Tc9Al8Ge10 (Cm) by r²SCAN → modulus of rigidity (G) 136 GPa, Young's modulus of elasticity 328 GPa
BaSiO$_3$ (Pnma), (110) slab by r²SCAN → γ$_{surf}$ 0.74 J m-2
ZnFe$_3$Ti$_2$ (P$\bar{3}$m1), (11$\bar{2}$2) slab by r²SCAN → γ$_{surf}$ 2.09 J m-2
Ba6Ti4O13(O2) (Pm) by r²SCAN+rVV10 → theoretical density 5.84 g/cm3, energy above the lowest-energy combination of other phases 34 meV/atom, cohesive energy of the solid 6.29 eV atom⁻¹
Ca$_{23}$HgSb$_8$B$_8$O$_{24}$ (P$\bar{6}$m2) by r²SCANh → ΔH$_f$ -2.55 eV atom⁻¹
Zr9Ga2C6 (P-3m1) by r²SCAN → average volume per atom 15.7 Å^3/atom
CrAg$_2$Ge$_8$Te$_{11}$ (P1) by r²SCAN → total magnetic moment per atom 0.12 μB/atom
Ga$_2$Ba$_6$O$_9$ (I4/m) by r²SCAN → total magnetic moment per atom 0.00 μB/atom
WLu$_2$O$_6$ (P2/c) by r²SCAN+U → total magnetic moment per atom 0.00 μB/atom
Th$_3$GeSi$_4$ (Amm2) by r²SCAN → average volume per atom 22.2 Å^3/atom
PbMgAl2Mo3O11 (P63mc) by r²SCAN → total magnetic moment per atom 0.00 μB/atom
Au$_4$Pt$_3$IrZr$_4$ (Amm2) by LDA → bulk modulus 204 GPa
CuNa$_7$Si$_8$O$_8$N$_8$ (P1) by r²SCAN+rVV10 → total magnetic moment per atom 0.00 μB/atom
Li2CaMgAl2N4 (P-1), (100) surface by r²SCAN → γ$_{surf}$ 1.01 J m-2
Ba2SF2 (P-3m1) by HSE06 → calculated band gap E$_g$ 4.44 eV
Cu3NbO4 (I-42m) by r²SCAN → theoretical density 5.84 g/cm3, energy above the lowest-energy combination of other phases 203 meV/atom, cohesive energy of the solid 5.02 eV atom⁻¹
Ni$_4$Y$_7$Sb$_3$Te$_6$ (P31m) by r²SCAN+rVV10 → theoretical density 6.04 g/cm3, energy above the lowest-energy combination of other phases 35 meV/atom, cohesive energy of the solid 4.93 eV atom⁻¹
Sc$_4$GdCaO$_8$ (Pmn2$_1$), (110) slab by r²SCAN → γ$_{surf}$ 1.39 J m-2
Ba$_2$LiB$_5$O$_{10}$ (P2$_1$/m) by r²SCAN → ΔH$_f$ -2.85 eV atom⁻¹
Zn2Sn3Ta2O13 (P-1) by r²SCAN → modulus of rigidity (G) 75 GPa, Young's modulus of elasticity 198 GPa
Li7VAs4 (C2/c) by HSE06 → calculated band gap E$_g$ 1.69 eV
Al$_2$InN$_3$ (Cmc2$_1$), (010) slab by r²SCAN → γ$_{surf}$ 2.02 J m-2
GaSrNaO$_3$ (Pna2$_1$) by r²SCAN → bulk modulus 69 GPa
In$_{15}$BeAs$_{15}$Se (Cm) by HSEsol → average volume per atom 26.9 Å^3/atom
ordered Hf$_{0.2}$Ti$_{0.8}$Ni$_3$ (P4/m) by r²SCAN → average volume per atom 11.6 Å^3/atom
Ga$_2$BeSiN$_4$ (Pc) by r²SCAN → average volume per atom 9.7 Å^3/atom
Cs$_5$BC$_5$ (C222$_1$), spin polarisation off by r²SCAN+rVV10 → ΔH$_f$ -0.06 eV atom⁻¹
TiBaP$_2$ (R$\bar{3}$m) by r²SCAN → average volume per atom 22.8 Å^3/atom
AcAs (Fm-3m) by r²SCAN → modulus of rigidity (G) 41 GPa, Young's modulus of elasticity 101 GPa
HfN (P6$_3$/mmc) by r²SCAN → average volume per atom 11.6 Å^3/atom [measured: HfN (Fm-3m): volume = 11.53 Å³/atom (diffraction)]
NiGeTeO6 (P42nm) by HSE06 → total magnetic moment per atom 0.00 μB/atom
NbSe$_2$ (P$\bar{6}$2c) by r²SCAN+rVV10 (remark: the magnetic order is undecided) → maximum local moment m$_{max}$ 0.55 μB, magnetisation μ$_{0M}$ 0.15 T, absolute value of the spin polarization at E$_F$ 68 %, energy by which FM order is favored over the best competing order 0.0 meV per magnetic atom